Simulation summary

| Formula | Space group | Theory | Remark | Result | experiment |
|---|---|---|---|---|---|
| Ga₃Mn₂ | P4/m, no. 83 | r2SCAN | - | highest magnetic moment on any atom 3.42 Bohr magnetons; saturation magnetisation μ_0M_s 0.00 T; Fermi-level spin polarization magnitude 0.00 %; energetic preference for ferromagnetism over the lowest-lying alternative ordering -84 meV per magnetic atom | - |
| epsilon-FeO₂H | - | r2SCAN+U | - | highest magnetic moment on any atom 3.92 Bohr magnetons; saturation magnetisation μ_0M_s 0.00 T; energetic preference for ferromagnetism over the lowest-lying alternative ordering -192 meV per magnetic atom | FeO2H (α (goethite), Pnma): ordered moment = 4 μB (for Fe); FeO2H (goethite, Pnma): saturation magnetisation = 0.0025 T (weak parasitic ferromagnetism, approximate) |
| MoHfCuS₄ | Imma, no. 74 | r2SCAN | - | highest magnetic moment on any atom 1.74 Bohr magnetons; saturation magnetisation μ_0M_s 0.00 T; energetic preference for ferromagnetism over the lowest-lying alternative ordering -159 meV per magnetic atom | - |
| ScAg₂Cl₇ | P-1, no. 2 | r2SCAN+rVV10 | - | highest magnetic moment on any atom 0.24 Bohr magnetons; saturation magnetisation μ_0M_s 0.00 T; energetic preference for ferromagnetism over the lowest-lying alternative ordering -9 meV per magnetic atom | - |
| SnCu₂O₄ | P-1, no. 2 | r2SCAN+U | - | highest magnetic moment on any atom 0.67 Bohr magnetons; saturation magnetisation μ_0M_s 0.00 T; energetic preference for ferromagnetism over the lowest-lying alternative ordering -5.5 meV per magnetic atom | - |
| Co4AgZn5 | C2221 | PBEsol | - | highest magnetic moment on any atom 1.28 Bohr magnetons; saturation magnetisation μ_0M_s 0.46 T; Fermi-level spin polarization magnitude 0.00 %; energetic preference for ferromagnetism over the lowest-lying alternative ordering 28 meV per magnetic atom | - |
| CoMo₄W₃ | Im-3m, no. 229 | r2SCAN | - | highest magnetic moment on any atom 1.89 Bohr magnetons; saturation magnetisation μ_0M_s 0.25 T; Fermi-level spin polarization magnitude 26 %; energetic preference for ferromagnetism over the lowest-lying alternative ordering 35 meV per magnetic atom | - |
| LiCu4Mg27O32 | Pm-3m | r2SCAN+U+rVV10 | - | highest magnetic moment on any atom 0.87 Bohr magnetons; saturation magnetisation μ_0M_s 0.10 T; energetic preference for ferromagnetism over the lowest-lying alternative ordering 3.5 meV per magnetic atom | - |
| MoCrSc₂N₅ | P2₁/c, no. 14 | r2SCAN | - | highest magnetic moment on any atom 2.18 Bohr magnetons; saturation magnetisation μ_0M_s 0.00 T; energetic preference for ferromagnetism over the lowest-lying alternative ordering -41 meV per magnetic atom | - |
| FeF₃ | C2, no. 5 | r2SCAN+U | - | highest magnetic moment on any atom 4.06 Bohr magnetons; saturation magnetisation μ_0M_s 0.00 T; energetic preference for ferromagnetism over the lowest-lying alternative ordering -123 meV per magnetic atom | FeF3 (Fd-3m): ordered moment = 3.32 μB (for Fe, by neutron scattering); FeF3 (R-3c): saturation magnetisation = 0.004 T (300 K, weak net moment of antiferromagnet) |
| Fe₂Mn₂Ho₂Ge₂CN | C2/m, no. 12 | r2SCAN | 4f moments left out | highest magnetic moment on any atom 2.73 Bohr magnetons; saturation magnetisation μ_0M_s 0.00 T; Fermi-level spin polarization magnitude 0.00 %; energetic preference for ferromagnetism over the lowest-lying alternative ordering -148 meV per magnetic atom | - |
| OsTiScO₆ | P4₂nm, no. 102 | r2SCAN+U | - | highest magnetic moment on any atom 1.31 Bohr magnetons; saturation magnetisation μ_0M_s 0.00 T; energetic preference for ferromagnetism over the lowest-lying alternative ordering -43 meV per magnetic atom | - |